{"compound": "NaMgSb", "space_group": "P4/nmm", "system": "-1% axial strain in the [110] direction", "method": "PBEsol", "average strain perpendicular to the loading direction [%]": 0.319}
{"compound": "Be5Fe", "space_group": "F-43m", "system": "NSP calculation", "method": "mTASK", "calculated E_gap [eV]": 0.0}
{"compound": "Hf3Sc2In3", "space_group": "Immm", "method": "HSE03", "average volume per atom [Å^3/atom]": 22}
{"compound": "Ca3SiO", "space_group": "Imma", "system": "-2% uniaxial strain along [100]", "method": "HSEsol", "calculated E_gap [eV]": 0.5, "measured": "unstrained Ca3SiO (Imma): band gap = 0.87 eV (powder, diffuse reflectance)"}
{"compound": "V2Mn3Co", "space_group": "R-3m", "method": "LDA", "calculated E_gap [eV]": 0.0}
{"compound": "ordered Mg0.25Cd0.25Zn0.25Hg0.25S", "space_group": "Pmm2", "method": "PBEsol", "m_e* [m0]": 0.14}
{"compound": "Nb8Ru", "space_group": "I4/mmm", "system": "+1% axial strain in the [100] direction", "method": "GFN1-xTB (tight binding)", "average volume per atom [Å^3/atom]": 18}
{"compound": "ScGaB2O6", "space_group": "R-3", "system": "constrained to the LuScB2O6 lattice", "method": "HSE06", "calculated direct gap E_g,dir [eV]": 5.779, "hole effective mass (harmonic mean over directions) [m0]": 2.122}
{"compound": "ordered In0.75Ga0.25As0.75P0.25", "space_group": "P4/mmm", "system": "+2.4% (001) biaxial strain, out-of-plane dimension fixed", "method": "PBEsol+D3(BJ)", "electronic density of states near the Fermi level (within about 0.2 eV) [states/eV per atom]": 0.594}
{"compound": "CaSc2FeO6", "space_group": "R-3", "method": "CHGNet 0.3.0 (machine-learned potential)", "elastic stiffness c44 [GPa]": 27.30, "ν (Hill average)": 0.287, "polycrystalline P-wave velocity [km/s]": 6.288, "v_t (polycrystal) [km/s]": 3.434, "Debye temperature (elastic) [K]": 489.0}
{"compound": "tetragonal SiS2", "method": "PET-MAD-S 1.6 (machine-learned potential)", "average volume per atom [Å^3/atom]": 22, "measured": "volume = 21.34 Å³/atom (diffraction)"}
{"compound": "Mg3Pb5S8", "space_group": "R3m", "method": "MACE-MPA-0 (machine-learned potential)", "average volume per atom [Å^3/atom]": 31}
{"compound": "Ba2UCrO6", "space_group": "P4/mmm", "system": "ordered, space group P4/mmm, 67% unlike pairs", "method": "M06-SX", "remark": "doubtful: it includes the strain energy of another functional's geometry", "ΔE relative to the Fm-3m configuration [meV atom⁻¹]": 69.37}
{"compound": "NiGe2", "space_group": "C2/m", "system": "+1.5% axial strain in the [100] direction", "method": "r2SCAN", "average volume per atom [Å^3/atom]": 15}
{"compound": "CdTlSbS", "space_group": "R3m", "method": "HSE06", "calculated E_gap [eV]": 0.0}
{"compound": "AgCr4MnSe8", "space_group": "F-43m", "system": "-2.4% (001) biaxial strain, out-of-plane dimension fixed", "method": "HSE06", "largest single-site spin moment (m_max) [Bohr magnetons]": 4.308}
{"compound": "Ti5VRhNi", "space_group": "Pmm2", "method": "HSE06", "electronic density of states near the Fermi level (within about 0.2 eV) [states/eV per atom]": 0.711}
{"compound": "Al4NAs3", "space_group": "Amm2", "method": "r2SCAN", "lattice parameter along the a axis [Å]": 3.782, "b [Å]": 7.602, "unit-cell edge length c [Å]": 10.66, "mass density [g/cm3]": 3.757, "average nearest-neighbor distance [Å]": 2.188, "smallest first-neighbour distance of aluminum [Å]": 1.972}
{"compound": "Ni3Ag2Cu2", "space_group": "C2/m", "system": "constrained to the Pd3Ag2Cu2 lattice", "method": "PET-OMat-S (machine-learned potential)", "incompressibility [GPa]": 53}
{"compound": "NaSrHgBi", "space_group": "F-43m", "method": "PBEsol", "average volume per atom [Å^3/atom]": 30}
{"compound": "MnPd6In", "space_group": "P4/mmm", "method": "SevenNet-0 (machine-learned potential)", "lowest q = 0 optical phonon frequency ν_opt (minus sign if imaginary) [cm⁻¹]": 79.19}
{"compound": "CrFe3", "space_group": "Pmmn", "method": "PBEsol", "mass density [g/cm3]": 8.979, "average nearest-neighbor distance [Å]": 2.404, "lattice parameter along the a axis [Å]": 3.899, "b [Å]": 4.899, "unit-cell edge length c [Å]": 4.251, "mean Fe-site bond distance (CN = 12) [Å]": 2.430}
{"compound": "Cu2In2O2SSe", "space_group": "P4mm", "method": "r²SCAN+D4", "remark": "doubtful: it includes the strain energy of another functional's geometry", "heat of formation [eV atom⁻¹]": -0.8}
{"compound": "CoGaO3", "space_group": "P63/mmc", "method": "PBEsol", "heat of formation [eV atom⁻¹]": -1.4}
{"compound": "C7H3ClN2O2", "space_group": "P-1", "system": "+2.25% (001) biaxial strain", "method": "LDA", "calculated direct gap E_g,dir [eV]": 2.583}
{"compound": "ZnS", "space_group": "Cmcm", "method": "HLE17", "calculated direct gap E_g,dir [eV]": 2.861, "measured": "ZnS (sphalerite, F-43m): band gap = 3.6 eV (at Γ)"}
{"compound": "C30H12O4", "space_group": "P-1", "system": "P = 8 GPa", "method": "HSE06+D3", "m_e* [m0]": 1.74}
{"compound": "I-Cu2WS4", "space_group": "I-42m", "method": "LDA", "G_H [GPa]": 23.68, "E_VRH [GPa]": 58.29, "elastic stiffness c11 [GPa]": 133.9, "elastic stiffness c12 [GPa]": 15.28, "elastic stiffness c13 [GPa]": 17.53}
{"compound": "NiSeO4", "space_group": "Cmcm", "method": "PBEsol+SOC", "remark": "not the ground state", "net magnetization [μ_B/atom]": 0.3}
{"compound": "Cs2UO4", "space_group": "Cmmm", "method": "MS-PBEl", "hole effective mass (harmonic mean over directions) [m0]": 2.772}
{"compound": "MnV2S2Se2", "space_group": "C2/m", "system": "two-up, one-down spin sequence", "method": "HSE12s", "net magnetization [μ_B/atom]": 0.4}
{"compound": "Ni2PdCuSn4", "space_group": "P-3m1", "method": "PBEsol", "average volume per atom [Å^3/atom]": 18}